{"formula": "MnNiP2S6", "case": "sheet, +2% uniaxial strain along a shortest lattice vector, other dimensions held", "xc": "DFT (PBE)", "IP [eV]": 5.38}
{"formula": "InGaSSe", "sg": "R3m", "xc": "DFT-LDA", "E_form [eV per atom]": -0.55}
{"formula": "alpha-quartz SiO₂", "case": "-1.5% (0001) biaxial strain", "experiment": "unstrained SiO2 (P3221): volume = 12.56 Å³/atom (diffraction)", "xc": "PET-OMat-S (machine-learned potential)", "volume [Å^3/atom]": 13.0}
{"formula": "HgCdS₂", "sg": "P3m1, #156", "case": "+0.8% (101̄0) biaxial strain", "xc": "DFT-LDA", "strain-induced change in total energy [meV/atom]": 0.753, "half-trace of the in-plane stress tensor (compression negative) [GPa]": 0.612}
{"formula": "InGaAsSb", "sg": "Pmm2", "xc": "DFT (PBE)", "volume [Å^3/atom]": 30.1}
{"formula": "Mg₈S₇Se", "sg": "P3m1, #156", "xc": "PBEsol+D3(BJ)", "directionally averaged hole effective mass (harmonic mean) [m_e]": 0.708}
{"formula": "AlZn₄Sr₅", "sg": "P4/mmm, #123", "xc": "SevenNet-l3i5 (machine-learned potential)", "bulk modulus [GPa]": 24}
{"formula": "Zr₂HfN₃", "sg": "I4/mmm, #139", "xc": "DFT (PBEsol)", "N(E) within ~0.2 eV of E_F [states/eV per atom]": 0.315}
{"formula": "Cr₂RbF₇", "sg": "P2/m, #10", "xc": "PBE+U", "computed band gap on the k-point mesh, which may exceed the true gap (0 if below 0.1 eV) [eV]": 3.54}
{"formula": "Al₆N₅P", "sg": "Cm, #8", "xc": "DFT (PBE)", "computed lowest direct bandgap [eV]": 0.663}
{"formula": "InPt₂As", "sg": "Pmn2₁, #31", "xc": "DFT (PBE)", "remark": "doubtful: it includes the strain energy of another functional's geometry", "E_form [eV per atom]": -0.31}
{"formula": "TiZrBa₂O₆", "sg": "P4/mmm, #123", "case": "+2% biaxial strain parallel to (001), zero out-of-plane strain", "xc": "PW91", "remark": "doubtful", "directionally averaged hole effective mass (harmonic mean) [m_e]": 1.315}
{"formula": "Li2ZrMoO6", "sg": "R3", "case": "at 7.5 GPa", "xc": "DFT (PBE)", "dilatation ΔV/V [%]": -6.261}
{"formula": "AgGaTe₂", "sg": "P4̄2₁m, #113", "experiment": "AgGaTe2 (I-42d): formation enthalpy = -119.6 kJ/mol (298 K, EMF)", "xc": "r2SCAN meta-GGA", "E_form [eV per atom]": -0.09}
{"formula": "Lu2ScAlO6", "sg": "R-3", "case": "R-3 order with 36% unlike pairs", "xc": "DFT (PBEsol)", "density [g/cc]": 7.338, "mean distance to the closest neighbouring atom [Å]": 1.994, "unit-cell parameter a [Å]": 5.483, "cell parameter along the c axis [Å]": 27.01}
{"formula": "Zn₂SeTe", "sg": "Amm2, #38", "xc": "DFT (PBEsol)", "remark": "doubtful: it includes the strain energy of another functional's geometry", "E_form [eV per atom]": -0.27}
{"formula": "TaGaK₄Cl₁₂", "sg": "R3̄m, #166", "xc": "DFT (PBEsol)", "E_form [eV per atom]": -1.65}
{"formula": "InSc₅N₆", "sg": "Cmmm, #65", "case": "-1% (100) biaxial strain", "xc": "r2SCAN meta-GGA", "unit-cell parameter a [Å]": 4.566, "length of lattice vector b [Å]": 13.49, "cell parameter along the c axis [Å]": 4.491, "density [g/cc]": 5.086, "mean distance to the closest neighbouring atom [Å]": 2.220, "shortest In nearest-neighbour distance [Å]": 2.245}
{"formula": "SnTiSr₂O₆", "sg": "P4/mmm, #123", "xc": "DFT (PBEsol)", "volume [Å^3/atom]": 12.6}
{"formula": "AgAl", "sg": "P-6m2", "experiment": "AgAl (R-3m): volume = 17.18 Å³/atom (diffraction)", "xc": "DFT (PBE)", "volume [Å^3/atom]": 16.9}
{"formula": "GeSi2O6", "sg": "C222", "xc": "PW91", "volume [Å^3/atom]": 14.9}
{"formula": "ZnMgSe₂", "sg": "P3m1, #156", "xc": "DFT-LDA", "lowest ω_opt(Γ) (< 0 if imaginary) [cm-1]": 50.92, "orientationally averaged electronic relative permittivity ε_r,∞": 6.027}
{"formula": "Ni₂GeSi", "sg": "Pmn2₁, #31", "case": "+3% [100] uniaxial strain", "xc": "DFT (PBE)", "N(E) within ~0.2 eV of E_F [states/eV per atom]": 0.274, "strain-induced change in total energy [meV/atom]": 3.801, "uniaxial stress (+ tensile, − compressive) [GPa]": 2.933}
{"formula": "Sn₂Si₃Ge₅", "sg": "I4̄m2, #119", "xc": "RPBE", "remark": "doubtful: it includes the strain energy of another functional's geometry", "E_form [eV per atom]": 0.10}